1. Ga₂Te₂S (Cc): HSE theoretical direct band gap 2.25 eV, theoretical band gap including spin-orbit coupling 2.04 eV, theoretical smallest direct gap including spin–orbit coupling (SOC) 2.04 eV
2. Cu2CrS4 (P-42m): HSE theoretical direct band gap 1.28 eV, theoretical band gap including spin-orbit coupling 1.13 eV
3. WO(PO₄) (Fddd): HSE theoretical direct band gap 0.91 eV
4. KHg2AlBr4 (P1): HSE theoretical direct band gap 2.40 eV, theoretical band gap including spin-orbit coupling 2.24 eV, theoretical smallest direct gap including spin–orbit coupling (SOC) 2.26 eV
5. KNaUBr₆ (P3̄1c): HSE theoretical direct band gap 3.18 eV
6. C15H17ClCuN2O2 (P-1): r²SCAN+rVV10 theoretical direct band gap 1.58 eV
7. ZnS (P3m1): HSE theoretical direct band gap 3.38 eV, theoretical band gap including spin-orbit coupling 3.36 eV; vs expt.: ZnS (cubic, F-43m): band gap 3.8 eV (single crystal); ZnS (β, F-43m): band gap 3.6 eV (0 K)
8. Eu(HF)(BF₄)₂F (P2₁/m): HSE theoretical direct band gap 4.61 eV
9. NaTl₂AlBr₆ (P3̄m1): HSE theoretical direct band gap 4.35 eV, theoretical band gap including spin-orbit coupling 4.26 eV, theoretical smallest direct gap including spin–orbit coupling (SOC) 4.26 eV
10. SiCCl₃F₃ (C2/m): HSE theoretical direct band gap 7.72 eV, theoretical band gap including spin-orbit coupling 7.72 eV
11. MoCl2 (Cmce): HSE theoretical direct band gap 3.61 eV, theoretical band gap including spin-orbit coupling 3.57 eV
12. Sc₇NCl₁₂ (R3̄): HSE theoretical direct band gap 0.47 eV
13. CaBiO₂Cl (P2₁/m): HSE theoretical direct band gap 4.94 eV, theoretical band gap including spin-orbit coupling 4.38 eV, theoretical smallest direct gap including spin–orbit coupling (SOC) 4.74 eV
14. rutile-type ZrO₂: r²SCAN theoretical direct band gap 4.13 eV; vs expt.: ZrO2 (monoclinic, P21/c): smallest direct gap 5.3 eV (electron energy loss spectroscopy)
15. ScB12H12 (C2/c): r²SCAN theoretical direct band gap 1.04 eV
16. LaBiOTe₂ (P4/nmm): HSE theoretical direct band gap 0.93 eV, theoretical band gap including spin-orbit coupling 0.35 eV, theoretical smallest direct gap including spin–orbit coupling (SOC) 0.35 eV
17. Cu5Cr2O2(PO4)4 (C2): HSE theoretical direct band gap 2.95 eV
18. BaSeO₃ (P2₁/m): HSE theoretical direct band gap 5.28 eV, theoretical band gap including spin-orbit coupling 5.28 eV
19. Sr3ScV2O9 (P-3m1): HSE theoretical direct band gap 1.29 eV
20. La7OsCl12 (R-3): r²SCAN+rVV10 theoretical direct band gap 0.10 eV, theoretical band gap including spin-orbit coupling 0.08 eV
21. Ag₂Ga₂Te₃S (C2): HSE theoretical direct band gap 1.44 eV, theoretical band gap including spin-orbit coupling 1.29 eV, theoretical smallest direct gap including spin–orbit coupling (SOC) 1.29 eV
22. Cs₃KMn₂Cl₈ (P3̄m1): HSE theoretical direct band gap 5.41 eV
23. Na2Zn(SO4)2·4H2O (P21/c): r²SCAN theoretical direct band gap 5.77 eV
24. C8H7BrO2Ru (P-1): HSE theoretical direct band gap 3.76 eV, theoretical band gap including spin-orbit coupling 3.72 eV
25. C₄H₆BF₄LiO₂ (P2₁2₁2₁): HSE theoretical direct band gap 7.49 eV, theoretical band gap including spin-orbit coupling 7.47 eV
26. LaMg₃Bi₃ (R3̄): HSE theoretical direct band gap 1.39 eV, theoretical band gap including spin-orbit coupling 0.48 eV, theoretical smallest direct gap including spin–orbit coupling (SOC) 0.84 eV
27. Ac2CuO4 (I4/mmm): HSE theoretical direct band gap 2.11 eV, theoretical band gap including spin-orbit coupling 1.74 eV
28. K₂Cu₂PaTe₄ (C2/m): HSE theoretical direct band gap 1.05 eV
29. WO₃ (P4̄2₁m): GW (G0W0 from r²SCAN) theoretical direct band gap 2.75 eV, QP renormalization factor Z_VBM 0.73, quasiparticle renormalization factor Z at the CBM 0.79, theoretical band gap including spin-orbit coupling 2.68 eV, theoretical smallest direct gap including spin–orbit coupling (SOC) 2.68 eV; vs expt.: WO3 (P21/c): smallest direct gap 3.5 eV (direct optical gap, photoelectrochemical); WO3 (phase not stated): band gap 2.8 eV (indirect, approximate)
30. RbK₂H₃ (Immm): HSE theoretical direct band gap 4.23 eV, theoretical band gap including spin-orbit coupling 4.23 eV
31. C₁₈H₁₄CuN₈ (P1̄): r²SCAN+rVV10 theoretical direct band gap 1.91 eV
32. Y₂ZnSe₄ (Fd3̄m): HSE theoretical direct band gap 1.06 eV, theoretical band gap including spin-orbit coupling 0.91 eV, theoretical smallest direct gap including spin–orbit coupling (SOC) 0.91 eV